First-principles data

With PET-OMat-S (machine-learned potential), we obtain for C14 Be2Fe [P6_3/mmc] a volume of 8.5 Å³ per atom. Measurements on it find a volume of 8.84 Å³/atom (diffraction).

With PBE+D3(BJ), we obtain for hexagonal ordered W0.5Mo0.5SeTe [P-6m2] (biaxially strained by -2.25% in the (0001) plane) a volume of 21.1 Å³ per atom.

Calculations on rock salt scandium(III) nitride [Fm-3m] (biaxially strained by +2% in the (111) plane) with PET-MAD-S 1.6 (machine-learned potential) yield a volume of 11.6 Å³ per atom. When unstrained ScN (Fm-3m) is measured, the volume is 11.46 Å³/atom (diffraction).

Calculations on trigonal Ge2As2Te5 [P-3m1] (biaxially strained by +2% in the (0001) plane) with rev-vdW-DF2 yield a volume of 28.1 Å³ per atom.

With PET-OMat-S (machine-learned potential), we obtain for Li5AlN2Te [P4/mmm] a volume of 15.5 Å³ per atom.

Calculations on Ge3P4 [P63/m] with DFT-PBEsol yield a volume of 23.0 Å³ per atom.

Calculations on orthorhombic MnFePdNi5 [Amm2] (biaxially strained by +3% in the (001) plane) with DFT-PBE yield a volume of 12.2 Å³ per atom.

Calculations on Cu3In5Al [P3m1] with MACE-MPA-0 (machine-learned potential) yield a volume of 20.9 Å³ per atom.

Calculations on Co4InP [P-6m2] with DFT-PBE yield a volume of 12.3 Å³ per atom.

With DFT-r2SCAN, we obtain for body-centered cubic elemental tantalum a volume of 18.1 Å³ per atom. In experiments on it, the volume is 18.01 Å³/atom (diffraction).

With PET-MAD-S 1.6 (machine-learned potential), we obtain for rhombohedral TiTa2NbC4 [R3m] (biaxially strained by +2% in the (0001) plane) a volume of 11.2 Å³ per atom.

Calculations on tetragonal Mn2Fe3PdNi4 [P4mm] with DFT-PBE yield a volume of 12.3 Å³ per atom.

Calculations on monoclinic ordered Cd0.25Zn0.75Te [Cm] (biaxially strained by -1.5% in the (001) plane) with RPBE yield a volume of 31.6 Å³ per atom.

With MACE-MPA-0 (machine-learned potential), we obtain for Ru2CoCu [Pmmm] (+3% biaxial strain in the (001) plane) a volume of 13.0 Å³ per atom.

Calculations on monoclinic ordered Ge0.5Si2.5N4 [Pm] (biaxially strained by +1% in the (001) plane) with DFT-r2SCAN yield a volume of 10.8 Å³ per atom.

Calculations on trigonal Al2NP [P3m1] (biaxially strained by -1.5% in the (10-10) plane) with DFT-PBE yield a volume of 15.0 Å³ per atom.

With DFT-PBEsol, we obtain for trigonal ordered Ga0.5Al0.5P0.5As0.5 [P3m1] (biaxially strained by -1% in the (0001) plane) a volume of 21.2 Å³ per atom.

With DFT-PBE, we obtain for IrSi [F-43m] (at 12 GPa) a volume of 17.9 Å³ per atom. In experiments on IrSi (Pnma) at ambient pressure, the volume is 13.99 Å³/atom (diffraction).

With DFT-r2SCAN, we obtain for tetragonal ordered Sn0.1Si0.4Ge0.5 [I-4m2] a volume of 22.6 Å³ per atom.

With DFT (LDA), we obtain for rhombohedral PbSnSTe [R3m] a volume of 27.3 Å³ per atom.

Calculations on hexagonal GdH3O3 with DFT-PBE yield a volume of 9.2 Å³ per atom. In experiments on it, the volume is 9.00 Å³/atom (diffraction).

Calculations on ZrSn2N4 [Pm] with DFT-PBEsol yield a volume of 16.3 Å³ per atom.

Calculations on YH3O3 [P63] with SevenNet-0 (machine-learned potential) (remark: doubtful) yield a volume of 8.9 Å³ per atom. Measurements on YH3O3 (P63/m) find a volume of 8.59 Å³/atom (diffraction).

With MACE-MPA-0 (machine-learned potential), we obtain for orthorhombic TiRuIr2O8 [Pmmm] (biaxially strained by +1% in the (001) plane) a volume of 11.2 Å³ per atom.